RaSnCl3F3 (P1); GGA-PBEsol; mean atomic volume: 24.2 A^3/atom
hexagonal diamond elemental silicon, under biaxial strain of -0.75% in the (0001) plane; LDA; mean atomic volume: 19.4 A^3/atom; vs measured: unstrained Si (Fd-3m): volume = 20.02 Å³/atom (298 K, diffraction)
Ba2Sb (Fm-3m); HISS+SOC; mean atomic volume: 46.4 A^3/atom
titanium gallium carbide Ti3GaC (Cmcm, no. 63), -1.6% uniaxial deformation along [001]; r²SCAN; mean atomic volume: 13.9 A^3/atom
ordered CaMg0.5Cd1.5Sb2 (Cm, no. 8); PET-OMAD-S (machine-learned potential); mean atomic volume: 27.7 A^3/atom
dimagnesium silicate (Cmc21, no. 36); rigid-ion Morse (force field); mean atomic volume: 9.1 A^3/atom; vs measured: Mg2SiO4 (Pnma): volume = 10.36 Å³/atom (295 K, diffraction)
Hg3MgSSe3 (Pm); SOGGA11; mean atomic volume: 30.4 A^3/atom
ordered K0.5Cs0.5LiS (P4mm, no. 99); GGA-PBEsol; mean atomic volume: 23.8 A^3/atom
ordered Mg0.5Cd0.25Zn0.25Se0.25S0.75 (Pm, no. 6); HSE; mean atomic volume: 23.5 A^3/atom
Al4AsS3 (I4/mmm, no. 139), +2.4% uniaxial deformation along [001]; GGA-PBEsol; mean atomic volume: 17.3 A^3/atom
Sc2SbSe (P4/mmm, no. 123); TM; mean atomic volume: 22.6 A^3/atom
titanium niobium nitride Ti5NbN6 (P-3m1, no. 164); r²SCAN; mean atomic volume: 9.7 A^3/atom